Task: estimate the r²SCAN result for PdGaF6 in P-1.
Answer: V/N 12.1 Å³ per atom

Task: estimate the r2SCAN+U result for CoGeO6Te in P-31c.
Answer: V/N 10.8 Å³ per atom

Q: What does r2SCAN+rVV10 give for CuK2NbSe4 in Fddd?
A: The V/N is 28.4 Å³ per atom.

Q: What does r2SCAN+U give for BaF7Mo in P21/m?
A: The V/N is 14.3 Å³ per atom.

Task: estimate the r²SCAN result for Li4Ca2MgSi2N6 in C2/m.
Answer: V/N 10.7 Å³ per atom

Q: What does r2SCAN+U give for cubic perovskite CoF3Tl?
A: The V/N is 14.2 Å³ per atom.

Measurements on NaCoZr2F11 (C2/m) find a volume of 13.98 Å³/atom (293 K, diffraction).
Task: estimate the r2SCAN+U result for NaCoZr2F11 in C2/m.
Answer: V/N 14.3 Å³ per atom

As measured, KNaTeO3·3H2O (P31c) has a volume of 11.12 Å³/atom (diffraction).
Q: What does r²SCAN give for KNaTeO3·3H2O in P31c?
A: The V/N is 10.9 Å³ per atom.

Task: estimate the r2SCAN+U+rVV10 result for FeI2 in C2/m.
Answer: V/N 32.4 Å³ per atom

Q: What does r²SCAN give for NdAl3(BO3)4 in R32?
A: The V/N is 9.2 Å³ per atom.

Task: estimate the r2SCAN+rVV10 result for rock-salt BiSc in Fm-3m.
Answer: V/N 26.8 Å³ per atom

Q: What does r²SCAN give for AsLa2O2SbZn2 in P4mm?
A: The V/N is 20.2 Å³ per atom.